Simulation summary

PBEsol gives epsilon-H2Ti [I4/mmm] (at p = 5 GPa) a resistivity at 300 K of 19.8 μΩ cm. As measured, H2Ti (Fm-3m) at ambient pressure has a resistivity of 71 μΩ cm (polycrystal, 298 K, AC impedance at 10 Hz).
PBEsol predicts that CGeTi2 MAX phase [P63/mmc] has a resistivity at 300 K of 16.1 μΩ cm. As measured, CGeTi2 (P63/mmc) has a resistivity of 30 μΩ cm (211 MAX phase, 300 K).
PBEsol predicts that ordered W0.5Mo0.5N [P-6m2] (at the lattice parameters of TiMoN2) has a resistivity at 300 K of 18.4 μΩ cm.
PBEsol gives ZrW2 [Fd-3m] a resistivity at 300 K of 11.5 μΩ cm.
PBEsol gives C2HfNb [P4/mmm] a resistivity at 300 K of 18.7 μΩ cm.
PBEsol predicts that B2Co2La [I4/mmm] (+3% [001] uniaxial strain, lateral dimensions fixed) has a resistivity at 300 K of 23.1 μΩ cm. Experiment gives unstrained B2Co2La (I4/mmm) a resistivity of 70 μΩ cm (polycrystal, 300 K, DC four-probe).
PBEsol predicts that LaP2Ru2 [I4/mmm] (at the lattice parameters of LaRu2Si2) has a resistivity at 300 K of 39.7 μΩ cm. In the lab, unstrained LaP2Ru2 (I4/mmm) shows a resistivity of 110 μΩ cm (in the basal plane, 300 K, as recorded in the Material Properties Open Database).
PBEsol gives RuRh [P-3m1] a resistivity at 300 K of 8.8 μΩ cm.
PBEsol gives CNNb2 [P-6m2] (at the lattice parameters of Zr2CN) a resistivity at 300 K of 62.9 μΩ cm.
r2SCAN gives TiRu [Pm-3m] (on the lattice of ZrRu) a resistivity at 300 K of 12.4 μΩ cm.
r2SCAN predicts that cubic Laves phase Ir2Y has a resistivity at 300 K of 74.3 μΩ cm.
PBEsol gives fluorite-type PtGa2 [Fm-3m] (at 2 GPa) a resistivity at 300 K of 10.9 μΩ cm. Measurements on PtGa2 (Fm-3m) at ambient pressure find a resistivity of 19.05 μΩ cm (single crystal, 293 K, four-probe).
r2SCAN gives Ta [Im-3m] a resistivity at 300 K of 14.3 μΩ cm. As measured, it has a resistivity of 12.5 μΩ cm (bcc, 298 K).
PBEsol gives AgAl2Ti [P4/mmm] a resistivity at 300 K of 12.4 μΩ cm.
PBEsol gives alpha-CTa2 (ε_[0001] = +2%, uniaxial) a resistivity at 300 K of 15.6 μΩ cm. In experiments on unstrained CTa2 (P-3m1), the resistivity is 49 μΩ cm (293 K).
PBEsol gives fcc Cu (+0.75% (001) biaxial strain) a resistivity at 300 K of 1.7 μΩ cm. In experiments on unstrained Cu (Fm-3m), the resistivity is 1.67 μΩ cm (pure copper).